Simulation summary

Q: What does revPBE give for PtIrNi$_2$Si$_4$ in Pm?
A: The average volume per atom is 13.9 Å3/atom.

Task: estimate the SevenNet-0 (machine-learned potential) result for AlYO3 in P3m1.
Answer: average volume per atom 12.8 Å3/atom
Experimentally, AlYO3 (P63/mmc) has a volume of 12.34 Å³/atom (diffraction).

Task: estimate the r²SCAN result for Si$_7$C in Amm2 (-2.4% biaxial strain in the (001) plane).
Answer: average volume per atom 16.9 Å3/atom

Task: estimate the r²SCAN result for Sc$_5$InN$_6$ in P-3m1.
Answer: average volume per atom 11.6 Å3/atom

Q: What does r²SCAN give for GaAlN2 in P3m1?
A: The average volume per atom is 11.1 Å3/atom.

Q: What does r²SCAN give for L21-TiNi$_2$Al?
A: The average volume per atom is 12.5 Å3/atom.

Q: What does r²SCAN give for GaInN$_2$ in P-4m2 (at 1.5 GPa)?
A: The average volume per atom is 13.2 Å3/atom.

Task: estimate the rSCAN result for potassium metatantalate (KTaO$_3$) in Pm-3m (-1% biaxial strain in the (001) plane).
Answer: average volume per atom 12.5 Å3/atom
As measured, unstrained KTaO3 (Pm-3m) has a volume of 12.69 Å³/atom (298 K, diffraction).

Q: What does GGA-PBE give for YIn$_2$N$_3$ in Immm (-0.8% biaxial strain in the (001) plane)?
A: The average volume per atom is 13.4 Å3/atom.

Q: What does r²SCAN give for W2MoC3 in P-6m2 (+2% uniaxial strain along [11-20])?
A: The average volume per atom is 10.6 Å3/atom.

Q: What does rev-vdW-DF2 give for monoclinic Ge4SSeTe2 in Pm, #6 (-1% equibiaxial strain in (001))?
A: The average volume per atom is 25.1 Å3/atom.

Q: What does GGA-PBEsol give for Ti$_5$C$_2$N$_3$ in C2/m (+0.5% biaxial strain in the (001) plane)?
A: The average volume per atom is 9.6 Å3/atom.

Q: What does r²SCAN give for ZrSiC$_2$ in P3m1 (+0.8% biaxial strain in the (0001) plane)?
A: The average volume per atom is 13.5 Å3/atom.

Q: What does GGA-PBEsol give for Au2In3 in C2/m?
A: The average volume per atom is 22.9 Å3/atom.

Q: What does GGA-PBE give for alpha-gallium(III) arsenate in P3$_1$21 (-2% biaxial strain in the (0001) plane)?
A: The average volume per atom is 14.2 Å3/atom.
As measured, unstrained GaAsO4 (P3121) has a volume of 13.63 Å³/atom (293 K, diffraction).

Q: What does PET-OMat-S (machine-learned potential) give for Mg$_2$GeSiP$_4$ in I-4 (at 10 GPa)?
A: The average volume per atom is 18.5 Å3/atom.

Q: What does WC give for BiSbAs$_2$O$_{10}$ in P-1 (+1% biaxial strain in the (100) plane)?
A: The average volume per atom is 14.5 Å3/atom.

Q: What does GGA-PBE give for FeCo$_2$NiB$_2$ in Cm?
A: The average volume per atom is 8.8 Å3/atom.

Q: What does PET-OMat-S+D3(BJ) (machine-learned potential) give for ZnGaAlSe$_4$ in I-4 (at 1 GPa)?
A: The average volume per atom is 23.1 Å3/atom.

Q: What does PET-OMat-S (machine-learned potential) give for Li$_2$TaNbS$_6$ in R3 (+2% biaxial strain in the (0001) plane)?
A: The average volume per atom is 20.2 Å3/atom.

Task: estimate the MEAM (force field) result for CoFeNi$_2$ in P4mm.
Answer: average volume per atom 11.2 Å3/atom

Q: What does GGA-PBEsol give for AuAg$_9$InSn in P4mm (+1% uniaxial strain along [001])?
A: The average volume per atom is 17.5 Å3/atom.

Q: What does TPSS give for LuGaO$_3$ in P6$_3$/mmc (+1% biaxial strain in the (0001) plane) (remark: doubtful)?
A: The average volume per atom is 12.1 Å3/atom.

Q: What does CHGNet 0.3.0 (machine-learned potential) give for cubic perovskite lead metastannate?
A: The average volume per atom is 14.1 Å3/atom.
When PbSnO3 (Fd-3m) is measured, the volume is 15.39 Å³/atom (diffraction).